r²SCAN gives B2 IrAl (+1% uniaxial strain along [110]) a ΔE vs. the undeformed cell of 1.479 meV atom⁻¹ and a σ_uniaxial (tensile > 0) of 3.449 GPa.

PBEsol+DMFT predicts that MnRe2O8 (manganese(II) perrhenate) (P-3m1, trigonal) (+1% biaxial strain in the (0001) plane) (remark: not the ground state) has a largest persistent d-electron local moment in the paramagnet of 4.758 μB and a largest unscreened (instantaneous) d-shell local moment of 4.784 μB.

mBJ gives SnGe2SeTe2 (Cm, monoclinic) a computed E_g of 0.65 eV.

AK13 predicts that K2BaIrO4 (I-4m2, tetragonal) (+2% biaxial strain in the (001) plane) has a maximum spin magnetic moment on a single atom of 1.749 μB.

LDA gives rock-salt lutetium bismuthide (Fm-3m, cubic) a N(E) within ~0.4 eV of E_F of 0.171 states/eV per atom.

HSE06 gives monoclinic magnesium tungstate (+1% biaxial strain in the (001) plane) an average volume per atom of 11.1 Å^3/atom. Experimentally, unstrained MgWO4 (P2/c) has a volume of 10.98 Å³/atom (diffraction).

r2SCAN-L predicts that Ca4RhSn3 (Pmm2, orthorhombic) (remark: doubtful: it includes the strain energy of another functional's geometry) has a formation energy from the elements of -0.61 eV atom⁻¹.

r²SCAN predicts that PbCd3S2Se2 (R3m, rhombohedral) has an average volume per atom of 29.3 Å^3/atom.